Formula & Space group & System & experiment & Functional & Remark & Calculated min. direct gap [eV] \\
\hline
MgZnO$_{2}$ & Pmc2$_{1}$, No. 26 & - & MgZnO2 (alloy, P63mc): band gap 4.5 eV (film) & HSE06@PBE & - & 3.731 \\
2H-zinc selenide & - & (0001) biaxial strain, ε = +3% & unstrained ZnSe (wurtzite, P63mc): band gap 2.83 eV & DFT-PBEsol & - & 1.066 \\
Pb$_{2}$Hg$_{2}$S$_{3}$Se & P3m1, No. 156 & - & - & HSE06@PBE & doubtful: the step to a band edge, which was taken from another method's bands, may not hold here & 1.008 \\
HfZrS$_{4}$ & P2$_{1}$/m, No. 11 & - & - & DFT-PBE & - & 1.175 \\
HfSnO$_{4}$ & P$\bar{3}$m1, No. 164 & (0001) biaxial strain, ε = -2% & - & GW (G₀W₀@PBE) & - & 4.347 \\
BeZnSeTe & P3m1 & - & - & HSE06@PBE & - & 2.094 \\
BAlAs2 & P3m1 & - & - & DFT-HSE06 & doubtful: the step to a band edge, which was taken from another method's bands, may not hold here & 1.057 \\
rock-salt MgSe & Fm-3m & - & MgSe (zincblende, F-43m): band gap 4.0 eV & HSE06@PBE & - & 3.534 \\
4H-ZnS & P63mc & -1.5% biaxial strain in the (0001) plane & unstrained ZnS (4H, P63mc): band gap 3.85 eV & HSE06@PBE & - & 3.383 \\
wurtzite silicon carbide & - & - & SiC (cubic, F-43m): smallest direct gap 6.0 eV (300 K) & HSE06@PBE & - & 5.078 \\
In$_{2}$GaPAs$_{2}$ & P3m1, No. 156 & under uniaxial strain of +3% in the [0001] direction, other dimensions fixed & - & HSEsol & - & 0.367 \\
Hg$_{2}$ZnTe$_{3}$ & C2, No. 5 & uniaxially strained by -0.5% along [100] & - & DFT (LDA) & - & 0.792 \\
Ga3AlP4 & Cm & - & - & HSE06@PBE & - & 2.313 \\
GST124 & R3m, No. 160 & [1$\bar{1}$00], [11$\bar{2}$0] shear strain component = +1.8% & - & rev-vdW-DF2 & doubtful: the gap is so narrow that the bands may be crossed or inverted & 0.235 \\
SiGe & Pmna, No. 53 & biaxially strained by -3% in the (001) plane, cell otherwise fixed & - & GFN1-xTB (tight binding) & doubtful: the gap is so narrow that the bands may be crossed or inverted & 0.362 \\
sulfur & P3$_{2}$21, No. 154 & under 1.5 GPa & - & GW (G₀W₀@PBE) & - & 2.949 \\
wurtzite gallium phosphide & P6$_{3}$mc, No. 186 & (0001) biaxial strain, ε = +0.75% & GaP (P63mc): band gap 2.19 eV (nanostructure, film, 10 K, photoluminescence excitation) & GW (G₀W₀@PBEsol) & - & 1.854 \\
W3MoSe8 & - & sheet & - & HSE06@PBE & - & 2.067 \\
CdZnCl$_{4}$ & - & 2D sheet, biaxial strain ε$_{∥}$ = +1% & - & DFT-HSE06 & - & 5.447 \\
B1 aluminum nitride & - & under 3 GPa & AlN (F-43m): smallest direct gap 5.93 eV (film, spectroscopic ellipsometry) & DFT-HSE06 & - & 7.088 \\
vacancy-ordered double perovskite cesium hexachloroplatinate & - & - & optical gap 2.16 eV (powder) & HSE06@PBE & - & 3.413 \\
YScInN$_{3}$ & I4mm, No. 107 & - & - & DFT-PBEsol & - & 0.586 \\
Hf3Si3N8 & Pm & - & - & HSE06@PBE & - & 3.395 \\
GeHf$_{5}$N$_{8}$ & Pm, No. 6 & - & - & HSE06@PBE & - & 2.325 \\
Ga3AlAs3Sb & Cm & +5.4% shear strain between [010] and [100] & - & PBEsol+D3 & - & 0.370 \\
CsCl-type CsI & Pm-3m & at 4 GPa & CsI (Pm-3m) at ambient pressure: band gap 6.37 eV & PBE0@PBE & - & 5.579 \\
Al$_{2}$InGaO$_{6}$ & R3, No. 146 & under 6 GPa & - & HSE06@PBE & - & 5.379 \\
TiZrS4 & P3m1 & -0.75% uniaxial strain along [11-20] & - & DFT-HSE06 & - & 1.175 \\
LuAlZrO$_{5}$ & Amm2, No. 38 & under 6 GPa & - & DFT-PBEsol & - & 3.619 \\
BaPbTiSnO$_{6}$ & F$\bar{4}$3m, No. 216 & uniaxially strained by -1.2% along [001] & - & DFT (LDA) & - & 3.138 \\
Ba$_{2}$TiSnO$_{6}$ & P4/mmm, No. 123 & (100) biaxial strain, ε = -1% & - & DFT-PBEsol & - & 2.965 \\
GaGe$_{2}$SbS$_{5}$ & P3m1, No. 156 & - & - & DFT-HSE06 & - & 0.832 \\